First-principles data

Crystal	Symmetry	Case	Method	Remark	Result	observed
C6H6S6	P21/c	at 4.5 GPa	HSE06+D3	-	longest center-to-vertex distance in the C coordination polyhedron 1.093 Å; volumetric change -19.72 %	-
Al2 Cu1 Ir2 Ni1	No. 99	-1.2% uniaxial strain along [110]	DFT-PBEsol	-	volume per atom 12.5 Å³/atom	-
Zn4HgSeTe4	P1	-	hybrid DFT (HSE06)	-	volume per atom 28.9 Å³/atom	-
Bi1 Co1 Cu1	No. 216	-	DFT (r2SCAN)	doubtful: the cell is unstable against strain in DFT	elastic tensor component C$_{11}$ 59.86 GPa; elastic tensor component C$_{12}$ 64.71 GPa; elastic tensor component C$_{44}$ 8.58 GPa	-
F2 I2 Mg1 Rb2	No. 139	-	DFT (r2SCAN)	without LO-TO splitting	maximum zone-center phonon frequency (no LO-TO splitting) 315 cm^-1	-
As1 Ga1 In1 P1	No. 25	-	hybrid DFT (HSE06)	-	cell length a 4.062 Å; lattice parameter b 4.086 Å; lattice parameter c 5.816 Å; mass per unit volume 4.996 g/cm^3; average nearest-neighbour interatomic distance 2.458 Å; shortest P–X distance (X in the first shell) 2.411 Å	-
F6 Hg1 Pt1	No. 148	-	MACE-MPA-0 (machine-learned potential)	-	B$_{0}$ 31 GPa	-
B19 TiAu	-	-	MACE-MPA-0 (machine-learned potential)	-	volume per atom 17.0 Å³/atom	TiAu (Pm-3m): volume = 17.23 Å³/atom (diffraction)
Br3 I3 K2 S1	No. 42	+2.4% biaxial strain in the (001) plane	hybrid DFT (HSE06)	-	longest center-to-vertex distance in the I coordination polyhedron 2.704 Å	-
Cu2 Eu1 Ga2	No. 129	-	MACE-MPA-0 (machine-learned potential)	-	polycrystalline shear modulus in the Voigt-Reuss-Hill approximation 17.77 GPa; E$_{Hill}$ 48.87 GPa; elastic tensor component C$_{11}$ 102.2 GPa; elastic tensor component C$_{12}$ 35.32 GPa; elastic tensor component C$_{13}$ 57.63 GPa; elastic tensor component C$_{33}$ 82.67 GPa	-
Ga3Al5PAs7	Pm	+1.6% uniaxial strain along [001]	GFN1-xTB (tight binding)	-	volume per atom 22.5 Å³/atom	-
HfZrPd6	P4/mmm	-	DFT (r2SCAN)	-	mass per unit volume 11.87 g/cm^3; average nearest-neighbour interatomic distance 2.815 Å; cell length a 3.989 Å; lattice parameter c 15.96 Å; mean Zr-site bond distance (CN = 12) 2.826 Å	-
Al4 Co1 Nb2	No. 8	no spin	DFT-PBEsol	-	volume per atom 15.1 Å³/atom	-
Mo3 Se3 Sn1 Te5	No. 156	-	optB88-vdW	doubtful: it includes the strain energy of another functional's geometry	enthalpy of formation -0.24 eV/atom	-
Bi1 In6 Ni2 Pd1	No. 6	-	SevenNet-0 (machine-learned potential)	-	polycrystalline shear modulus in the Voigt-Reuss-Hill approximation 10.03 GPa; E$_{Hill}$ 28.26 GPa; ν$_{H}$ 0.409; polycrystalline longitudinal elastic wave velocity v$_{l}$ 2.781 km s⁻¹; transverse wave speed c$_{T}$ in a polycrystalline solid 1.091 km s⁻¹; elastic-constant Debye temperature T$_{D}$ 131.2 K	-
C1 F1 I3	No. 62	at 3 GPa	r2SCAN+rVV10	-	theoretical direct gap E$_{g}$,dir 1.865 eV	-
C3 La2 Mo2	No. 12	-1.5% biaxial strain in the (100) plane	PBEsol+DMFT	-	theoretical band gap 0.00 eV	-
O6 Sn2 Zr1	No. 162	-	DFT (r2SCAN)	-	cell length a 5.276 Å; lattice parameter c 4.580 Å; mass per unit volume 6.387 g/cm^3; average nearest-neighbour interatomic distance 2.078 Å	-
Ge1 Ni2 Zr1	No. 194	+2.4% biaxial strain in the (0001) plane, other dimensions held	DFT-PBEsol	-	electronic density of states near the Fermi level (within about 0.2 eV) 0.680 states/eV per atom; strain energy 20.71 meV atom⁻¹; avg. in-plane stress (+ = tension) 9.437 GPa	-
Co2Ga2Se5	P-3m1	-	hybrid DFT (HSE06)	-	theoretical band gap 0.00 eV	-
Cu1 Pd1 Ti4	No. 97	-	DFT-PBEsol	-	enthalpy of formation -0.17 eV/atom	-
As4 N3 O6 Rb1	No. 191	-	SOGGA	doubtful: it includes the strain energy of another functional's geometry	enthalpy of formation -0.96 eV/atom	-
ordered TaW$_{0.25}$Mo$_{0.75}$	No. 12	-	WC	doubtful: it includes the strain energy of another functional's geometry	energy per atom referenced to the Pmmm atomic arrangement 0.281 meV atom⁻¹	-
Au4 Fe1 Ga2 Mn1	No. 123	-	MACE-MPA-0 (machine-learned potential)	doubtful: it relaxed to a cell whose proportions differ from the given one's by over 8%	elastic tensor component C$_{11}$ 164.6 GPa; elastic tensor component C$_{12}$ 77.44 GPa; elastic tensor component C$_{13}$ 112.8 GPa; elastic tensor component C$_{33}$ 123.5 GPa; elastic tensor component C$_{44}$ 36.26 GPa	-